Calculated properties

| crystal | symmetry | expt. | theory | V/N [Å³/atom] |
|---|---|---|---|---|
| Pd5SnGe2 | I4/mcm, #140 | - | DFT (PBEsol) | 15.4 |
| Mg4ZnS5 | P3m1, #156 | - | hybrid DFT (HSE06) | 18.3 |
| K4Pr2Se3S4 | P2, #3 | - | r²SCAN+rVV10 | 28.8 |
| C19H52Br | Pmm2, #25 | - | r²SCAN+rVV10 | 9.5 |
| Ca2AgO3 | Aem2, #39 | - | DFT (r2SCAN) | 13.6 |
| PaMgCSb | P4/nmm | - | DFT (r2SCAN) | 21.2 |
| HfSn2O6 | Pnnm, #58 | - | DFT (r2SCAN) | 12.3 |
| HfTiO4 (hafnium titanate) | Pca2_1, #29 | - | DFT (r2SCAN) | 10.8 |
| AlSbO4 | I41md | - | hybrid DFT (HSE06) | 10.2 |
| cubic samarium oxide | - | volume 16.25 Å³/atom (diffraction) | DFT (r2SCAN) | 16.3 |
| BaBi8O | P-3m1, #164 | - | DFT (r2SCAN) | 35.0 |
| Fe8O9 | P-1, #2 | - | r²SCAN+U | 10.5 |
| Sm2Hf2O7 pyrochlore | - | - | DFT (r2SCAN) | 13.5 |
| Li4NiPdCu2H12 | R-3m, #166 | - | DFT (r2SCAN) | 7.5 |
| Li2TiMoO6 | R3, #146 | - | DFT (r2SCAN) | 10.0 |
| NbVO5 | C2, #5 | - | r²SCAN+U | 11.2 |